Computed values

| Crystal | Space group | Case | Method | Calculated widest gap near the Fermi level [eV] | Calculated gap between filled and empty levels [eV] | observed |
|---|---|---|---|---|---|---|
| Ta₂O₅ | Pmmn, No. 59 | vanadium on the Ta site, V doping level: 6.25% | hybrid DFT (HSE06) | 3.273 | 3.273 | undoped Ta2O5 (Amm2): band gap 4.0 eV (powder, diffuse reflectance) |